First-principles data

According to r²SCAN, TeZn in P4₂/mnm, No. 136 (remark: without LO-TO splitting) has a highest zone-center phonon frequency of 192 cm-1. In the lab, TeZn (F-43m) shows a highest zone-centre phonon of 176.8 cm⁻¹ (inelastic neutron scattering at room temperature).
At the r2SCAN+rVV10 level, SnTe₄Ti in P3m1, No. 156 (+0.75% biaxial strain in the (0001) plane) (remark: without LO-TO splitting) shows a highest zone-center phonon frequency of 232 cm-1.
According to PET-OMat-S (machine-learned potential), AlMnOs in P4/nmm, No. 129 (+1% uniaxial strain along [100]) (remark: without LO-TO splitting) has a highest zone-center phonon frequency of 361 cm-1.
According to HSE06+D3(BJ), C₆H₄ClNO₂ in P1, No. 1 (remark: without LO-TO splitting) has a highest zone-center phonon frequency of 3249 cm-1.
According to PET-MAD-S 1.6 (machine-learned potential), AlCOY in P6₃mc, No. 186 (remark: without LO-TO splitting) has a highest zone-center phonon frequency of 741 cm-1.
According to PBEsol, LiTe₂V in P6₃/mmc, No. 194 (+2% biaxial strain in the (0001) plane) (remark: without LO-TO splitting) has a highest zone-center phonon frequency of 332 cm-1.
At the r²SCAN level, InMg₂Rh₃ in Cmmm, No. 65 (-0.75% uniaxial strain along [100]) (remark: without LO-TO splitting) shows a highest zone-center phonon frequency of 308 cm-1.
According to r²SCAN, Fe₂GeZn₂ in P3̄m1, No. 164 (remark: without LO-TO splitting) has a highest zone-center phonon frequency of 290 cm-1.
According to PBEsol, MgRb₂Se₄Sn in I4̄, No. 82 (remark: without LO-TO splitting) has a highest zone-center phonon frequency of 300 cm-1.
At the PBEsol level, N₂Zr₃ in R3̄m, No. 166 (at 1.5 GPa) (remark: without LO-TO splitting) shows a highest zone-center phonon frequency of 498 cm-1.
At the HSE06 level, γ-CsI₃Pb in Pnma, No. 62 (-2.4% uniaxial strain along [100], other dimensions held) (remark: without LO-TO splitting) shows a highest zone-center phonon frequency of 116 cm-1.
According to MACE-MPA-0 (machine-learned potential), WP2 in Cmc21 (+2% biaxial strain in the (100) plane, other dimensions held) (remark: without LO-TO splitting) has a highest zone-center phonon frequency of 406 cm-1. When unstrained WP2 (Cmc21) is measured, the highest zone-centre phonon is 550 cm⁻¹ (single crystal, Raman scattering).